Computed values

compound & space group & system & method & remark & result & experiment \\
\hline
VPSe & Immm & +0.75% (001) biaxial strain & DFT-r2SCAN & - & average DOS within approximately ±0.2 eV of the Fermi level 0.361 states/eV per atom; spin polarization ratio near the Fermi energy 58.34 %; largest single-site spin moment (m_max) 0.946 Bohr magnetons; energy difference ΔE with respect to the unstrained lattice 1.035 meV/atom; mean in-plane stress (negative in compression) 1.698 GPa & - \\
Rb₂PdNiH₆ & P3̄m1 & - & MACE-MPA-0 (machine-learned potential) & - & E_f -0.25 eV/atom & - \\
Pd₃Cu₃Sn₂ & Pmmm & in the unit cell of Ni₃Cu₃Sn₂ & DFT-HSE06 & - & calculated electronic band gap 0.00 eV & - \\
VMnFe4 & F-43m & on the lattice of VMoFe4 & WC & doubtful & total magnetic moment per atom 1.68 μB/atom & - \\
CrCo₃ & Pmmn & in the unit cell of CrRu₃ & MACE-MPA-0 (machine-learned potential) & - & polycrystalline shear modulus in the Voigt-Reuss-Hill approximation 51.38 GPa; E_Hill 112.1 GPa; ν_H 0.091; aggregate compressional wave velocity V_P 4.028 km/s; speed of sound (shear waves, polycrystal) 2.703 km/s; θ_D^el 369.1 K & - \\
Ba₂TlO₃F & P4/nmm & - & SevenNet-l3i5 (machine-learned potential) & - & lowest optical-branch frequency at the BZ center (negative for an imaginary mode) -42.96 cm^-1 & - \\
Hg₂GeTe₄ & I4̄2m & - & SCAN0 & - & calculated direct gap E_g,dir 1.715 eV; median energy of optical transitions 4.375 eV & Hg2GeTe4 (I-4): band gap 0.4 eV (polycrystal, Goldsmid-Sharp estimate from the measured Seebeck maximum) \\
RuPt₄NiSi₄ & Amm2 & +1% strain applied along the [100] axis & DFT-r2SCAN & - & average DOS within approximately ±0.2 eV of the Fermi level 0.461 states/eV per atom; energy difference ΔE with respect to the unstrained lattice 0.938 meV/atom; σ (uniaxial, tension positive) 1.985 GPa & - \\
TiS (titanium(II) sulfide) & P6̄m2 & pressure: 4 GPa & LAK & - & average DOS within approximately ±0.2 eV of the Fermi level 0.146 states/eV per atom & - \\
Hf₆CoTe₂ & P6̄2m & in the unit cell of Hf₆CoSe₂ & DFT-HSE06 & - & calculated electronic band gap 0.00 eV & - \\
Ga2STe2 & C2/m & +2.4% shear strain between [001] and [010] & MACE-MPA-0+D3(BJ) (machine-learned potential) & - & energy difference ΔE with respect to the unstrained lattice 0.474 meV/atom; shearing stress 0.210 GPa & - \\
C₈H₈Fe₂N₈O₄S₂ & P1̄ & - & HSE12s & doubtful: a label or description may not fit the structure that was computed & calculated direct gap E_g,dir 2.945 eV & - \\
VScO3 & P63/mmc & - & DFT-PBEsol & - & volume 11.4 A^3/atom & - \\
Mn₆NiAs₂ & P6̄2m & - & vdW-DF2 & doubtful: it includes the strain energy of another functional's geometry & E_f 0.16 eV/atom & - \\
SrCu₂SnSb₂ & P3̄m1 & - & DFT-PBEsol & - & elastic stiffness coefficient c33 55.84 GPa; elastic stiffness coefficient c44 28.68 GPa; ν_H 0.313; aggregate compressional wave velocity V_P 3.654 km/s; speed of sound (shear waves, polycrystal) 1.906 km/s; θ_D^el 220.4 K & - \\
Na₂BiSbO₄ & C2 & - & MACE-MPA-0+D3(BJ) (machine-learned potential) & - & polycrystalline shear modulus in the Voigt-Reuss-Hill approximation 27.39 GPa; E_Hill 69.03 GPa; ν_H 0.260; aggregate compressional wave velocity V_P 3.730 km/s; speed of sound (shear waves, polycrystal) 2.124 km/s; θ_D^el 284.6 K & - \\
antifluorite beryllium carbide & - & - & LAK & - & calculated electronic band gap 1.82 eV & - \\
LuScTa₂O₈ & P2 & -0.75% (100) biaxial strain & DFT-PBEsol & - & volume 11.9 A^3/atom & - \\
BiAsS3 & R3m & - & HISS+SOC & - & calculated direct gap E_g,dir 1.323 eV & - \\
Bi2SiN2O2 & P-3m1 & on the lattice of Bi2CN2O2 & mTASK & - & harmonic mean of the directional hole effective masses 1.048 m_e; median energy of optical transitions 6.221 eV & - \\
TiCo₄Pt & F4̄3m & - & DFT-PBEsol & - & volume 11.9 A^3/atom & - \\
BaLaPSe & R3m & - & DFT-r2SCAN & - & harmonic mean of the directional hole effective masses 0.624 m_e & - \\
ZnO (zinc(II) oxide) & P3m1 & -2.4% strain applied along the [112̄0] axis & DFT-r2SCAN & - & harmonic mean of the directional hole effective masses 0.569 m_e; median energy of optical transitions 8.011 eV; energy difference ΔE with respect to the unstrained lattice 2.486 meV/atom; σ (uniaxial, tension positive) -2.852 GPa & unstrained ZnO (P63mc): hole mass 0.59 m_e (overall value) \\
CrPd₈ & I4/mmm & antiferromagnetic order between adjacent (101) planes & DFT-HSE06 & - & average DOS within approximately ±0.4 eV of the Fermi level 0.598 states/eV per atom; spin polarization ratio near the Fermi energy -45.75 %; largest single-site spin moment (m_max) 3.579 Bohr magnetons & - \\
Li₂CaPbCl₆ & R3 & - & DFT-HSE06 & - & volume 24.6 A^3/atom & - \\
CrTi₂SiC₄ & P3m1 & - & DFT-r2SCAN & - & E_f -0.13 eV/atom & - \\
RuCo₂CuAl₄ & I4/mmm & +0.75% (001) biaxial strain & MS-PBEl & - & average DOS within approximately ±0.2 eV of the Fermi level 0.337 states/eV per atom & - \\
AsNS2F6 & C2/m & at 4 GPa & N12-SX & - & calculated direct gap E_g,dir 3.172 eV & - \\
Ti₂S₃Te & P3m1 & - & DFT (LDA) & - & average DOS within approximately ±0.2 eV of the Fermi level 0.364 states/eV per atom & - \\
SrMoS₃ & Pm3̄m & - & DFT-PBEsol & - & bulk modulus 99 GPa & - \\
TaCoIr & P6₃/mmc & - & DFT-PBEsol & - & lowest optical-branch frequency at the BZ center (negative for an imaginary mode) 113.6 cm^-1 & - \\
Pt₂PdFe₉ & P4/mmm & - & EAM (force field) & - & volume 12.2 A^3/atom & - \\